Computed values

Crystal & Symmetry & Case & Functional & Result & experiment \\
\hline
Ni6ZnGe & P-6m2 & - & v2-sregTM & calculated bandgap 0.00 eV & - \\
TiCu2Al4 & R-3m, #166 & - & PBEsol & V/N 14.8 A^3/atom & - \\
Sb2S7 & P-1, #2 & - & rev-vdW-DF2 & calculated bandgap 0.83 eV & - \\
Ti6C5S & C2/m, #12 & under 3 GPa pressure & r2SCAN & d_max from Ti to its first coordination shell 2.365 Å; relative volume change -1.270 % & - \\
Cu2InBi2 & P21/m, #11 & - & PBEsol & mass per unit volume 9.829 g cm⁻³; mean nearest-neighbor separation 2.700 Å; cell parameter a 5.498 Å; b-axis lattice constant 4.287 Å; cell parameter along the c axis 9.466 Å; lattice angle β of the conventional cell 91.91 deg & - \\
MoMnFeZn & F-43m, #216 & - & PBEsol & density of electronic states g(E) within roughly 0.2 eV on either side of the Fermi level 0.924 states/eV per atom; Fermi velocity averaged over the Fermi surface 1.841 10⁵ m/s; spin polarization around the Fermi energy -78.18 %; largest on-site spin moment 0.707 μ_B & - \\
RaSnCl6 & R-3, #148 & - & r2SCANh & calculated lowest direct band-gap energy E_dir 4.081 eV & - \\
Ni2SiO4 & Fd-3m & -1.5% uniaxial strain along [111] & PBEsol & largest on-site spin moment 1.553 μ_B; energy relative to the unstrained structure 1.543 meV atom⁻¹; σ_uniaxial (tensile > 0) -3.378 GPa & Ni2SiO4 (Pnma): ordered moment = 2.08 μB (for Ni, the larger of two sites' moments, at 2 K, by neutron diffraction, on a powder) \\